First-principles data

Boltzmann equation in r²SCAN+rVV10 predicts that CdI2-type silicon disulfide [P-3m1] has a share of the lattice thermal conductivity that is tunnelling between modes at 300 K by the Boltzmann equation in r2SCAN of 0.57 %, a ratio of the best direction's lattice thermal conductivity to the worst's at 300 K by the Boltzmann equation in r2SCAN of 12.25, a lattice thermal conductivity in its worst direction at 300 K by the Boltzmann equation in r2SCAN of 2.90 W/(m K), a mean width of the phonons, as a share of their frequency, at 300 K by the Boltzmann equation in r2SCAN of 1.03 % and a mean lattice thermal conductivity in r2SCAN with dispersion forces at 300 K of 24.65 W/(m K).
HSE06 hybrid DFT gives KTbPdO3 [C2/m] a formation energy of -2.08 eV/atom.
r²SCAN+U predicts that Zn2Ti3O8 [P6_3mc] has a volume of 10.9 Å³/atom.
a photodiode's simulation (drift-diffusion, with HSE06's gap and AMSET on r²SCAN's bands) gives BaS2 (barium disulfide) [C2/c] a photodiode bandwidth of 2.66 GHz, a bandwidth-efficiency product of 1.45 GHz, a saturation current density of 1179.2 A/cm² and a quantum efficiency at 405 nm of 55 %.
DFT (PBEsol) gives Sc4ZnS2 [Cmcm] a magnetic moment of 0.00 μB/atom.
r²SCANh, of the electrons alone, at long wavelengths gives Ag2MgGeSe4 [I-4] a birefringence of 0.033 and a refractive index of 2.525.
optB86b-vdW gives LiCaAs [Pnma] a density of 3.35 g/cm³ and an energy above competing phases of -84 meV/atom.
r2SCAN meta-GGA gives MoPt2 [Immm] a volume of 15.1 Å³/atom. Measurements on MoPt2 (Immm) find a volume of 14.77 Å³/atom (diffraction).
r²SCAN with independent particles and r²SCANh's gap, where absorption reaches 1 per μm gives Ga2SiTe [I-42d] (gap: own, wavelength: 589, thickness: 500) (remark: by direct transitions alone, 0.41 eV above the indirect gap) a photon energy at which absorption reaches 1 per μm of 1.93 eV.
r2SCAN meta-GGA gives beta-bismuth arsenate a volume of 12.7 Å³/atom. Experimentally, BiAsO4 (I41/a) has a volume of 12.58 Å³/atom (diffraction).
r²SCAN+rVV10 gives KTlO2 [R-3m] a magnetic moment of 0.00 μB/atom.
Boltzmann equation in PET-MAD, on a structure that the potential relaxed and DFT didn't gives Cu4ZrTe4 [P-43m] (temperature: 300) a share of the lattice thermal conductivity that is tunnelling between modes at 300 K by the Boltzmann equation in a learned potential of 3.00 %, a share of the heat-carrying phonons' scattering that is by four-phonon collisions at 300 K by the Boltzmann equation in a learned potential of 16.0 %, a free path beyond which half of the heat is carried at 300 K by the Boltzmann equation in a learned potential of 92.6 nm, a lattice thermal conductivity along a at 300 K by the Boltzmann equation in a learned potential of 3.72 W/(m K), a lattice thermal conductivity along b at 300 K by the Boltzmann equation in a learned potential of 3.72 W/(m K) and a lattice thermal conductivity along c at 300 K by the Boltzmann equation in a learned potential of 3.72 W/(m K).
r2SCAN meta-GGA gives ordered Hg0.25Zn0.75Te [Pmn2_1] a density of 6.25 g/cm³, an energy above competing phases of 10 meV/atom and a cohesive energy of 2.21 eV/atom.
r²SCAN+rVV10 predicts that AcGaN [P4/nmm] has a density of 8.65 g/cm³, an energy above competing phases of 139 meV/atom, a cohesive energy of 4.84 eV/atom and a states at Fermi level of 0.27 per eV per atom.
r2SCAN meta-GGA predicts that the (111) surface plane of Ti2WIn [Fm-3m] has a work function of 4.02 eV.
r2SCAN meta-GGA predicts that the (211) surface of K2BaSnTe4 [I-42m] has a surface energy of 0.32 J/m2.